Computed values

LuMnV2O6 (lutetium manganese vanadium oxide) (Pmc21, orthorhombic) / DFT-r2SCAN / calculated energy band gap: 0.00 eV
Mg5Al2O8 (magnesium aluminum oxide) (R3m, rhombohedral) / r2SCANh / net magnetization: 0.00 Bohr magnetons per atom
AgCrOF5 (Cm) / DFT-r2SCAN / net magnetization: 0.00 Bohr magnetons per atom
KCdSb (potassium cadmium antimonide) (P63/mmc, hexagonal) / DFT-r2SCAN / ΔEf: -0.52 eV per atom
Be2CrF7 (beryllium chromium fluoride) (R-3m, rhombohedral) / r2SCAN+U / net magnetization: 0.00 Bohr magnetons per atom
NaH2F3 (P21/m, monoclinic) / DFT-PBE / ΔEf: -2.05 eV per atom [lab value: NaH2F3 (phase not stated): formation enthalpy = -295.2 kcal/mol (single crystal, 298 K)]
CsKH2 (cesium potassium hydride) (R-3m, rhombohedral) / r2SCAN+rVV10 / crystallographic density Dx: 2.74 g/cm³ / energy above the lowest-energy combination of other phases: 19 meV/atom / cohesive energy per atom: 1.88 eV per atom
K3VO3S (P21/m, monoclinic) / DFT-HSE06 / calculated Eg (direct): 4.39 eV
Rb3Pt2Sc3S10 (rubidium platinum scandium sulfide) (Cm, monoclinic) / DFT-r2SCAN / net magnetization: 0.00 Bohr magnetons per atom
BeGaBS4 (P1, triclinic) / HSEsol / calculated energy band gap: 3.02 eV
SbCl5 (P63/mmc), scheme: MBD-FI, parts: molecules / PBE+MBD-FI / equilibrium volume V0 calculated with PBE+MBD-FI: 34.12 Å³/atom / PBE+MBD-FI lattice energy: 41.7 kJ/mol [lab value: volume = 31.50 Å³/atom (diffraction)]
Heusler Cu2MnSn / DFT-PBE / net magnetization: 0.98 Bohr magnetons per atom [lab value: saturation moment per atom = 1.03 μB (L2_1)]
Fe2O3(OH) (Pmc21) / r2SCAN+rVV10 / crystallographic density Dx: 4.56 g/cm³ / energy above the lowest-energy combination of other phases: 40 meV/atom / cohesive energy per atom: 4.80 eV per atom / N(EF): 0.03 per eV per atom
Sc4PtB2As (I4/mcm, tetragonal) / DFT-r2SCAN / crystallographic density Dx: 6.20 g/cm³ / cohesive energy per atom: 5.56 eV per atom / N(EF): 0.489 per eV per atom
defect chalcopyrite ZnAl2Se4 / r2SCAN+rVV10 / net magnetization: 0.00 Bohr magnetons per atom
POI3 (R3m) / optB86b-vdW / V/N: 36.6 Å³/atom